PET-OMAD-S (machine-learned potential) gives HfSiO4 [I41md] a volume of 10.1 Å³ per atom. Measurements on HfSiO4 (I41/amd) find a volume of 10.73 Å³/atom (diffraction).

r²SCAN-L predicts that RuN2 (ruthenium dinitride) [Pnnm] (under 9 GPa pressure) has a volume of 8.9 Å³ per atom.

PBEsol predicts that LiAgCdSiSe3Te [P1] has a volume of 25.4 Å³ per atom.

HSE06 predicts that PbTa2O6 (lead metatantalate) [P4/mmm] has a volume of 13.8 Å³ per atom.

OFR2 predicts that AuSbS2 [P-1] has a volume of 25.7 Å³ per atom.

Stillinger-Weber (force field) gives Hg2Zn3S2Te3 [Imm2] (uniaxial [100] strain of +1%) a volume of 26.7 Å³ per atom.

HSEsol gives Nb5Fe [P4/mmm] a volume of 16.6 Å³ per atom.

WC gives Ni3Si [Pm-3m] a volume of 10.4 Å³ per atom.

TM gives trigonal barium silicide [P-3m1] (under 2 GPa pressure) a volume of 23.6 Å³ per atom. Experiment gives BaSi2 (P-3m1) at ambient pressure a volume of 25.20 Å³/atom (diffraction).

r²SCAN gives TiMoSiC3 [P3m1] a volume of 12.1 Å³ per atom.

PET-MAD-S 1.6 (machine-learned potential) gives Fr3CsBr4I4 [Amm2] a volume of 49.1 Å³ per atom.

PBEsol gives In2Al2PBi3 [R3m] a volume of 31.5 Å³ per atom.